Computed values

| Formula | Symmetry | Case | Functional | Remark | Result | observed |
|---|---|---|---|---|---|---|
| TiAg2Al4 | R-3m | - | MACE-MPA-0 (machine-learned potential) | - | elastic constant C44 31.14 GPa; Poisson's ratio (Hill average) 0.313; longitudinal speed of sound in a polycrystal 5.144 km/s; transverse speed of sound in a polycrystal 2.683 km/s; elastic Debye temperature 345.3 K | - |
| CdHg2ZnTe4 | I-4 | +0.8% biaxial strain in the (001) plane | SevenNet-l3i5 (machine-learned potential) | - | volume 35.0 Å³ per atom | - |
| TiPd2CoSi4 | Pm | - | PET-OMat-S (machine-learned potential) | - | formation energy -0.44 eV per atom | - |
| CoAg | P4/nmm | - | WC | - | net magnetic moment 0.82 μB per atom | - |
| ordered Ga0.5Al0.5Te | I4/mcm | - | DFT-LDA | - | volume 25.7 Å³ per atom | - |
| La2PdNiPb2 | P-6m2 | - | r2SCAN meta-GGA | - | formation energy -0.63 eV per atom | - |
| BaCu2GeS4 | I222 | - | PET-OMAD-S (machine-learned potential) | - | volume 21.9 Å³ per atom | BaCu2GeS4 (P31): volume 21.65 Å³/atom (diffraction) |
| C5H4N2O2 | P21/m | - | SCAN+rVV10 | - | calculated band gap 3.18 eV | - |
| SrFe2Se4 | I4/m | +1.6% biaxial strain parallel to (001) | HSE06 hybrid DFT | - | calculated band gap 0.00 eV | - |
| C54 TiGe2 | Fddd | +3% uniaxial strain along [100], other dimensions held | r2SCAN meta-GGA | - | density of states within about 0.2 eV of the Fermi level 0.340 states/eV per atom; energy relative to the unstrained cell 9.754 meV/atom; uniaxial stress, positive in tension 6.395 GPa | - |
| Co5Al6 | Immm | - | PET-OMat-S (machine-learned potential) | - | bulk modulus 156 GPa | - |
| FeAg9Zn2 | P4/mmm | - | PET-OMat-S (machine-learned potential) | - | lowest optical phonon at the zone centre (negative if imaginary) 51.44 cm⁻¹ | - |
| Co2NiAl | Fm-3m | +1.6% uniaxial strain along [111] | WC | - | net magnetic moment 0.59 μB per atom | - |
| Nb5Si3 | I4/mcm | uniaxially strained by -1.5% along [100] | HISS | - | calculated band gap 0.00 eV | unstrained Nb5Si3 (I4/mcm): band gap 0 eV (metallic, no gap) |
| In2CS | I-42d | - | SevenNet-l3i5 (machine-learned potential) | without LO-TO splitting | highest zone-center phonon frequency 626 cm⁻¹ | - |
| Li2GeF6 | P321 | - | r2SCAN meta-GGA | - | calculated band gap 7.55 eV | - |
| Mo2RhPt | Cmmm | - | RPA@r2SCAN | - | formation energy -0.27 eV per atom | - |
| Ti4RuRh | P4/mmm | - | OFR2 | - | volume 15.0 Å³ per atom | - |
| Mg2Al2O5 | P63/mmc | - | SCAN | - | reflectance at 589 nm 7.015 %; refractive index at 589 nm 1.720; extinction coefficient at 589 nm 0.000; refractive index at 193 nm 1.926; extinction coefficient at 193 nm 0.253 | - |
| CoIn4Cu5 | P3m1 | - | PET-OMat-S (machine-learned potential) | without LO-TO splitting | highest zone-center phonon frequency 243 cm⁻¹ | - |
| Y2CoPt | P4/mmm | - | SevenNet-l3i5 (machine-learned potential) | without LO-TO splitting | highest zone-center phonon frequency 201 cm⁻¹ | - |
| CsRbAg6Te4 | C2/m | +1.6% uniaxial strain along [001] | mBEEF | - | calculated smallest direct gap 2.628 eV | - |
| Co21NiPt2 | Immm | external pressure of 6 GPa | r2SCAN meta-GGA | - | density of states within about 0.4 eV of the Fermi level 0.870 states/eV per atom; spin polarisation near the Fermi level -70.22 %; largest spin moment on one atom 1.976 μB | - |
| BaMgSeSO8 | R3 | at 5 GPa | DFT (PBEsol) | - | calculated smallest direct gap 4.206 eV | - |